Calculated properties

| formula | space group | observed | functional | remark | result |
|---|---|---|---|---|---|
| yavapaiite-type BaSn(PO4)2 | - | optical gap 3.65 eV (UV absorption edge, UV-Vis absorption) | HSE | - | theoretical minimum direct band gap 6.10 eV |
| M-type holmium tantalate | - | - | HSE | 4f levels left out | theoretical minimum direct band gap 5.91 eV; theoretical Eg (with SOC) 5.71 eV |
| SrCaGe (strontium calcium germanide) | Pnma, #62 | - | HSE | - | theoretical minimum direct band gap 0.87 eV; theoretical Eg (with SOC) 0.85 eV; calculated density 3.59 g/cm³; ΔE vs. competing phases -31 meV atom⁻¹ |
| CuHg2AlTe4 (copper mercury aluminum telluride) | Pmn2_1, #31 | - | HSE | - | theoretical minimum direct band gap 0.95 eV |
| monoclinic lithium metazirconate | - | smallest direct gap 5.5 eV (powder, UV-vis diffuse reflectance) | HSE | - | theoretical minimum direct band gap 5.52 eV; theoretical Eg (with SOC) 5.51 eV |
| Mg2ScSbO6 | R3, #146 | - | HSE | - | theoretical minimum direct band gap 5.75 eV |
| KCdGeAs2 | P-1 | - | HSE | - | theoretical minimum direct band gap 1.44 eV |
| β-BiFeO3 | Pnma | - | r2SCAN+U+rVV10 | - | theoretical minimum direct band gap 2.25 eV |
| SrTeO4 | Pbcn | - | HSE | - | theoretical minimum direct band gap 4.43 eV |
| pyrochlore samarium dititanate | - | band gap 3.5 eV | HSE | 4f levels left out | theoretical minimum direct band gap 4.48 eV |
| Ba2(O2)F2 | C2/m, #12 | - | HSE | - | theoretical minimum direct band gap 5.06 eV |
| MgHgSn2As4 | I-4 | - | HSE | - | theoretical minimum direct band gap 0.46 eV; theoretical Eg (with SOC) 0.34 eV |
| wolframite-type ScNbO4 | P2/c | band gap 4.8 eV (monoclinic wolframite-type, powder, UV-vis diffuse reflectance) | HSE | - | theoretical minimum direct band gap 5.16 eV; theoretical Eg (with SOC) 5.13 eV |
| thallium hexachlorostannate (Tl2SnCl6) | Fm-3m, #225 | - | r2SCAN+rVV10 | - | theoretical minimum direct band gap 2.84 eV; theoretical Eg (with SOC) 2.80 eV |
| Ca2HfO4 (calcium hafnium oxide) | Pbca, #61 | - | HSE | - | theoretical minimum direct band gap 6.16 eV |
| Sr2Zn3O5 (strontium zinc oxide) | Immm, #71 | - | HSE | - | theoretical minimum direct band gap 2.63 eV; theoretical Eg (with SOC) 2.00 eV; calculated density 5.78 g/cm³; ΔE vs. competing phases 95 meV atom⁻¹ |
| double perovskite Sr2CdTeO6 | - | band gap 3.8 eV (powder, diffuse reflectance) | HSE | - | theoretical minimum direct band gap 3.65 eV |
| scheelite-type calcium molybdate | I4_1/a, #88 | band gap 4.5 eV (tetragonal scheelite, single crystal, optical absorption), band gap 4.76 eV (single crystal, optical absorption edge) | HSE | - | theoretical minimum direct band gap 4.86 eV; theoretical Eg (with SOC) 4.86 eV |
| NaCaAlSi2O7 | P21 | - | HSE | - | theoretical minimum direct band gap 6.74 eV |
| Ce3Zr5O16 | C222 | - | r2SCANh | - | theoretical minimum direct band gap 3.15 eV; calculated density 6.49 g/cm³; ΔE vs. competing phases 45 meV atom⁻¹ |
| Sr6NbO8 | Fm-3m | - | HSE | - | theoretical minimum direct band gap 1.42 eV |
| InGeSe3 | P-31m, #162 | - | HSE | - | theoretical minimum direct band gap 1.82 eV; theoretical Eg (with SOC) 1.50 eV |
| strontium gallium tantalate (Sr2GaTaO6) | I4/m, #87 | - | HSE | - | theoretical minimum direct band gap 5.74 eV; theoretical Eg (with SOC) 5.64 eV; calculated density 7.08 g/cm³; ΔE vs. competing phases -16 meV atom⁻¹ |
| K2Cd2O3 | P21/c | - | HSE | - | theoretical minimum direct band gap 1.93 eV; theoretical Eg (with SOC) 1.93 eV |
| AgIn2AsTe2 | I-4m2, #119 | - | HSE | - | theoretical minimum direct band gap 0.51 eV |
| Sr3PdSb2 (strontium palladium antimonide) | Pnma, #62 | - | HSE | - | theoretical minimum direct band gap 0.67 eV; theoretical Eg (with SOC) 0.60 eV |
| GaCrO3 (gallium chromium oxide) | R-3, #148 | - | HSE | - | theoretical minimum direct band gap 5.12 eV |
| Ag2HfTe3 (silver hafnium telluride) | C2/m, #12 | - | HSE | - | theoretical minimum direct band gap 1.15 eV; theoretical Eg (with SOC) 0.89 eV |
| Sb2TeS5 | Cmcm | - | HSE | - | theoretical minimum direct band gap 0.86 eV |
| calcium indium sulfide (CaIn2S4) | Imma, #74 | CaIn2S4 (Fd-3m): optical gap 2.03 eV (powder, direct, hydrothermal microspheres, UV-Vis DRS Tauc plot) | HSE | - | theoretical minimum direct band gap 1.38 eV; theoretical Eg (with SOC) 1.38 eV |
| Pr3SbO7 | Cmcm, #63 | - | HSE | 4f levels left out | theoretical minimum direct band gap 4.82 eV; theoretical Eg (with SOC) 4.54 eV |
| chalcopyrite BeSiAs2 | I-42d | - | HSE | - | theoretical minimum direct band gap 1.66 eV; theoretical Eg (with SOC) 1.55 eV |